Simulation summary

CuAgBr2 in R3m by PBEsol -> hole mass (harmonic mean over directions) 0.392 m_e
Ga3Al2BN6 in Cm by PBEsol -> hole mass (harmonic mean over directions) 0.776 m_e
InGaAl2O6 in Cm, under biaxial strain of +4.5% in the (010) plane by mBJ (remark: doubtful) -> hole mass (harmonic mean over directions) 2.411 m_e
InGaAlP3 in P3m1 by PBEsol -> hole mass (harmonic mean over directions) 0.300 m_e
rutile-type calcium bromide, +2% strain applied along the [110] axis by PBEsol -> hole mass (harmonic mean over directions) 1.670 m_e, energy relative to the unstrained cell 1.743 meV/atom, uniaxial stress, positive in tension 0.890 GPa
Pb2TiSnO6 in Pmm2 by PBE -> hole mass (harmonic mean over directions) 0.625 m_e
BAlNAs in Pmc21 by r²SCAN+D3(BJ) -> hole mass (harmonic mean over directions) 0.251 m_e
CaMg2Bi2 in P-3m1, +3% strain applied along the [0001] axis by LDA -> hole mass (harmonic mean over directions) 0.109 m_e, energy relative to the unstrained cell 4.411 meV/atom, uniaxial stress, positive in tension 1.712 GPa; vs expt.: unstrained CaMg2Bi2 (P-3m1): hole mass = 0.46 m_e (single crystal, density-of-states mass from room-temperature Seebeck and Hall data)
Sn2GeSi3N8 in Pm, -1.2% strain applied along the [001] axis by PBE (remark: doubtful) -> hole mass (harmonic mean over directions) 1.674 m_e
GaAl3B2As6 in Cm, under biaxial strain of -0.5% in the (001) plane by rSCAN -> hole mass (harmonic mean over directions) 0.238 m_e
Ag3VO4 in P-1, +3% biaxial strain in the (001) plane by mBJ -> hole mass (harmonic mean over directions) 1.455 m_e
AlYO3 in P3m1 by PBE -> hole mass (harmonic mean over directions) 1.387 m_e
Rb2AgSbCl6 in Fm-3m, under biaxial strain of +2.4% in the (111) plane by r²SCAN+D3(BJ) -> hole mass (harmonic mean over directions) 0.401 m_e
YGa2AlN4 in P3m1 by PBE -> hole mass (harmonic mean over directions) 0.860 m_e
La2Sc2InN5 in C2/m by r2SCAN -> hole mass (harmonic mean over directions) 0.742 m_e
B2CS in R3m, pressure: 4.5 GPa by PBEsol -> hole mass (harmonic mean over directions) 0.380 m_e